## Ba3GeO4 [P4/mmm]
GGA-PBEsol results
volume: 19 Å3/atom

## PdPtGe [P6_3mc, no. 186]
DFT-LDA results
volume: 15 Å3/atom

## iron(II) diphosphate [C2/m, no. 12], ε_[010] = +0.5%, uniaxial
MACE-MPA-0 (machine-learned potential) results
remark: doubtful: it relaxed to a cell whose proportions differ from the given one's by over 8%
volume: 12 Å3/atom
experimental value: unstrained Fe2P2O7 (P21/c): volume = 11.11 Å³/atom (298 K, diffraction)

## Mg2AgAl [P6_3/mmc, no. 194]
MS-PBEl results
volume: 20 Å3/atom

## GeSiC [P-3m1, no. 164]
r²SCAN+rVV10 results
volume: 15 Å3/atom

## CrS2 [I-42d]
DFT-LDA results
volume: 19 Å3/atom

## Co2Al3 [P-3m1, no. 164], -2% (11-20) biaxial strain
MACE-MPA-0 (machine-learned potential) results
volume: 13 Å3/atom

## C7H4Br2O [P21/m], +1.5% biaxial strain in the (010) plane
rVV10 results
volume: 13 Å3/atom
experimental value: unstrained C7H4Br2O (P21/m): volume = 12.96 Å³/atom (123 K, diffraction)

## NiAuAgIn2 [P3m1, no. 156], ε_[11-20] = -2%, uniaxial
r²SCAN results
volume: 19 Å3/atom

## V5Pd [P4/mmm], -0.8% biaxial strain in the (001) plane
r²SCAN results
volume: 13 Å3/atom

## IrPt2Si4 [C2/m, no. 12]
GGA-PBEsol results
volume: 15 Å3/atom

## wolfram, ε_[110] = -0.5%, uniaxial
GGA-PBEsol results
volume: 16 Å3/atom
experimental value: unstrained W (Im-3m): volume = 15.85 Å³/atom (298 K, diffraction)

## Pb3Sn3Se4Te2 [C2/m, no. 12]
GGA-PBEsol results
volume: 29 Å3/atom

## AcCd2BiO6 [R3], R3 order with 40% unlike pairs
HSE results
volume: 15 Å3/atom

## RbCrVCl6 [P-31m, no. 162]
r²SCAN results
volume: 28 Å3/atom

## BaSrHf2O6 [I-42m]
r²SCAN results
volume: 14 Å3/atom

## Sn2GePb5 [Imm2, no. 44]
r²SCAN results
volume: 38 Å3/atom

## AgCu2GaTe4 [Fmm2, no. 42]
GGA-PBEsol results
volume: 27 Å3/atom

## ordered Cd0.75Zn0.25Se0.75Te0.25 [Pm, no. 6]
GGA-PBEsol results
volume: 28 Å3/atom

## magnesium indate [Cmce, no. 64]
SCAN results
volume: 12 Å3/atom

## silver(I) cyanide [R3m, no. 160]
HSE06+D3 results
remark: doubtful: it relaxed to a cell whose proportions differ from the given one's by over 8%
volume: 20 Å3/atom

## Sc2RuAu [P4_2/mmc, no. 131]
GGA-PBEsol results
volume: 17 Å3/atom

## TaW3Mo4Ru4Pt4 [Immm, no. 71]
r²SCAN results
volume: 15 Å3/atom

## scheelite-type barium molybdate(VI) [I4_1/a, no. 88], ε_[100] = +1.5%, uniaxial
r²SCAN results
volume: 17 Å3/atom
experimental value: unstrained BaMoO4 (I41/a): volume = 16.67 Å³/atom (298 K, diffraction)

## Ba2LaTaO6 [Pmm2, no. 25]
MS2 results
volume: 18 Å3/atom

## ordered Ga0.875Al0.125As0.25Sb0.75 [Pm, no. 6], +0.8% (001) biaxial strain
PET-OMAD-S+D3(BJ) (machine-learned potential) results
volume: 26 Å3/atom

## KYIn2Cl6 [R3], R3 order with 100% unlike pairs
HSE results
volume: 34 Å3/atom

## C18H10Cl2N2O4 [P2_1/c, no. 14]
r²SCAN+D3(BJ) results
volume: 10 Å3/atom
experimental value: volume = 10.73 Å³/atom (300 K, diffraction)

## KLaSn2O6 [P4/mmm, no. 123]
revTPSS results
volume: 14 Å3/atom

## WMo2S2Se2Te2 [P3m1, no. 156], ordering with P3m1 symmetry, 4% of pairs unlike
r²SCAN+rVV10 results
volume: 22 Å3/atom

## Y2Ni2O7 [Fd-3m, no. 227]
r²SCAN results
volume: 11 Å3/atom

## Rb2FeBr5 [I4mm, no. 107]
PET-OMat-S (machine-learned potential) results
remark: not the ground state
volume: 39 Å3/atom